DFT results

ordered Zr$_{0.2}$Ti$_{0.8}$N (space group I4/m, no. 87) was studied in r2SCAN, where its volume equals 10 Å³/atom. KSn$_2$Sb$_2$ (space group R$\bar{3}$m, no. 166) was studied in r2SCAN, where its volume equals 34 Å³/atom. Within r2SCAN, Fe14CoGa (space group Cmmm) is found to have a volume of 12 Å³/atom. Within r2SCAN, Ba2GdTaO6 (space group I4/m) is found to have a volume of 15 Å³/atom. Tl$_4$MgTe$_3$ (space group I4/mcm, no. 140) was studied in r²SCAN+rVV10, where its volume equals 30 Å³/atom. In experiments on RhGe (Pnma), the volume is 15.01 Å³/atom (diffraction). Within r2SCAN, rhodium monogermanide (RhGe) (space group P2$_1$/c, no. 14) is found to have a volume of 15 Å³/atom. Within HSE06, InAlS$_3$ (space group P6$_1$, no. 169) is found to have a volume of 24 Å³/atom. Zn$_{16}$PbSn$_{15}$As$_8$P$_{24}$ (space group P1, no. 1) was studied in r²SCANh, where its volume equals 23 Å³/atom. Within r2SCAN, CaAcAlHfO6 (space group P21) is found to have a volume of 12 Å³/atom. Within r2SCAN, Hf$_3$InN (space group Pm$\bar{3}$m, no. 221) is found to have a volume of 18 Å³/atom. Within r²SCAN+rVV10, HfSn2S6 (space group P-31m) is found to have a volume of 23 Å³/atom. Within r²SCAN+rVV10, NaSrSbSe$_3$ (space group P1, no. 1) is found to have a volume of 28 Å³/atom. Experiment gives HoIrSi (Pnma) a volume of 17.55 Å³/atom (diffraction). HoIrSi (space group Pnma) was studied in r2SCAN, where its volume equals 18 Å³/atom. Ti$_2$Mo$_2$Ru (space group I4/mmm, no. 139) was studied in r2SCAN, where its volume equals 15 Å³/atom. Within r²SCAN+rVV10, Zn$_5$In$_4$As$_4$Te$_5$ (space group Imm2, no. 44) is found to have a volume of 28 Å³/atom. (H$_3$O)Ti$_2$O$_3$(HF)F$_3$·2H$_2$O (space group P2$_1$, no. 4) (NM calculation) was studied in r²SCAN+rVV10, where its volume equals 9 Å³/atom. Within r2SCAN, Ti4VN5 (space group I4/m) is found to have a volume of 9 Å³/atom. K$_2$CuSb (space group Cmcm, no. 63) was studied in HSE06, where its volume equals 33 Å³/atom. Within HSE06+D3, HgSO3F2 (space group P21/c) is found to have a volume of 13 Å³/atom. RhCdSn (space group Fddd, no. 70) was studied in r2SCAN, where its volume equals 20 Å³/atom. MgZr$_3$C$_2$N$_2$ (space group R$\bar{3}$m, no. 166) was studied in r2SCAN, where its volume equals 12 Å³/atom. LaDyAl2O6 (space group Pmn21) was studied in r2SCAN, where its volume equals 11 Å³/atom. FeMoN$_2$ (space group P6$_3$/mmc, no. 194) was studied in r2SCAN, where its volume equals 10 Å³/atom. Within r²SCAN+rVV10, CuMgBeInTe4 (space group I-4) is found to have a volume of 29 Å³/atom. Within HSE06, ZnHf$_2$O$_5$ (space group Cmcm, no. 63) is found to have a volume of 13 Å³/atom. In experiments on Sb2O5 (C2/c), the volume is 11.37 Å³/atom (diffraction). Sb2O5 (space group Pnn2) was studied in HSE06, where its volume equals 12 Å³/atom. Ti2C (space group I41/amd) was studied in r2SCAN, where its volume equals 13 Å³/atom. lutetium tritelluride (LuTe$_3$) (space group P2$_1$/c, no. 14) was studied in r²SCAN+rVV10, where its volume equals 33 Å³/atom. Within r2SCAN, KGa$_3$O$_5$ (space group P2$_1$2$_1$2$_1$, no. 19) is found to have a volume of 15 Å³/atom. Within r2SCAN, Mo5SiAs2 (space group I4/mcm) is found to have a volume of 15 Å³/atom. Experimentally, KLa5C2Cl10 (P21/c) has a volume of 26.64 Å³/atom (diffraction). KLa$_5$C$_2$Cl$_{10}$ (space group P2$_1$/c, no. 14) was studied in r²SCAN+rVV10, where its volume equals 26 Å³/atom. Within r²SCAN+rVV10, Mg$_2$Al$_2$Te$_2$Se$_3$ (space group P$\bar{3}$m1, no. 164) is found to have a volume of 26 Å³/atom.